Calculated properties

DFT (PBEsol) predicts that Cu3Au-type NbIr3 has a volume per atom of 14.6 Å³ per atom. When it is measured, the volume is 14.72 Å³/atom (diffraction).